CaAgBi (P63mc): calculated and measured properties

Lattice constant a: measured: 4.802 Å (powder XRD) | calculated: DFT-r2SCAN 4.85 Å
Lattice constant c: measured: 7.826 Å (powder XRD) | calculated: DFT-r2SCAN 7.837 Å
Debye temperature: measured: 185 K (single crystal, calorimetric, low-temperature Cp/T fit with T^3 and T^5 terms) | calculated: r2SCAN+rVV10 216 K